First-principles data

AlCoTa (Imma, no. 74) | DFT-LDA | computed bandgap energy 0.00 eV
SnGe8Pb3 (Pmm2, no. 25) | r2SCAN+SOC | computed bandgap energy 0.00 eV
Ca4BiTe2Br (I4/mmm), at 1 GPa | r2SCAN meta-GGA | computed bandgap energy 1.36 eV
RuAlAs (P4/nmm, no. 129) | HSE06 hybrid DFT | computed bandgap energy 0.00 eV
GaRh6Mo (P4/mmm, no. 123) | HSE06 hybrid DFT | computed bandgap energy 0.00 eV
TiNi2Al3 (P-3m1), on the lattice of CoNi2Al3 | r2SCAN meta-GGA | computed bandgap energy 0.00 eV
rhombohedral antimony, -1.5% (10-10) biaxial strain | HSE12s | computed bandgap energy 0.00 eV [measured: unstrained Sb (amorphous): band gap 0.1 eV]
Y4Te3S4 (C2/m), +3.6% shear strain between [100] and [010] | LAK | computed bandgap energy 1.86 eV
SnPbSe2 (P4/mmm, no. 123), +0.8% (001) biaxial strain | DFT-LDA | computed bandgap energy 0.00 eV
L10 PdCo | DFT (PBEsol) (remark: not the ground state) | computed bandgap energy 0.00 eV [measured: Pd0.5Co0.5 (alloy): band gap 0 eV (metallic, no gap)]
KFrI2 (R-3m, no. 166) | HSE06 hybrid DFT | computed bandgap energy 4.57 eV
CsFr3At4 (Im-3m, no. 229) | HSE06 hybrid DFT | computed bandgap energy 3.46 eV
SnSi2 (I-4m2, no. 119), +2% (001) biaxial strain | GLLB-SC | computed bandgap energy 0.51 eV
Ni2ScCaAs2 (P-3m1, no. 164) | r2SCAN meta-GGA | computed bandgap energy 0.00 eV
Fr2KLaI6 (Fm-3m) | PBE0 | computed bandgap energy 5.12 eV
zincblende zinc telluride, +1.5% shear, axes [110] and [001] | WC | computed bandgap energy 1.17 eV [measured: unstrained ZnTe (F-43m): band gap 2.26 eV]
GaMnV (I4mm, no. 107), +1.5% uniaxial deformation along [001], cell otherwise fixed | MN15-L | computed bandgap energy 0.00 eV
CuRhMg4 (I422, no. 97) | DFT (PBEsol) | computed bandgap energy 0.00 eV
Zn2PbRb2S4 (C2/m, no. 12) | HSE06 hybrid DFT | computed bandgap energy 2.32 eV
zincblende SnGe, +4.5% biaxial strain parallel to (001), zero out-of-plane strain | HSE06 hybrid DFT (remark: doubtful) | computed bandgap energy 0.28 eV
Pb2SiO4 (I4/mmm) | HISS | computed bandgap energy 2.56 eV
GaInCu2S4 (I-4, no. 82), using the Cu2InGaSe4 cell parameters | evGW0@r2SCAN | computed bandgap energy 2.21 eV
Au4Ti3Zr (P4mm, no. 99) | TM | computed bandgap energy 0.00 eV
NS2O (P-1) | rVV10 | computed bandgap energy 1.79 eV
MoW2TaAs4 (Amm2, no. 38), using the TaW2MoP4 cell parameters | DFT (PBEsol) | computed bandgap energy 0.00 eV
barium zirconate (I4/mcm, no. 140), +4.5% shear, axes [110] and [001] | HSE06 hybrid DFT | computed bandgap energy 4.55 eV [measured: unstrained BaZrO3 (Pm-3m): band gap 5.1 eV (powder, UV-vis diffuse reflectance)]
zinc selenide (P42/mnm, no. 136) | HSE06 hybrid DFT | computed bandgap energy 2.46 eV [measured: ZnSe (zincblende, F-43m): band gap 2.7 eV (298 K)]
TaAsO5 (P4/nmm, no. 129) | vdW-DF2 | computed bandgap energy 3.87 eV
SrCaAlGa (F-43m) | DFT (PBEsol) | computed bandgap energy 0.00 eV
Al2ScBN4 (Pm, no. 6) | RS-DDH | computed bandgap energy 4.70 eV
Au4Rb3Cs3I2 (C2/m, no. 12) | DD-r2SCANH | computed bandgap energy 4.36 eV
InScY2N4 (P4/mmm, no. 123), -1% (001) biaxial strain | HSE06 hybrid DFT | computed bandgap energy 0.85 eV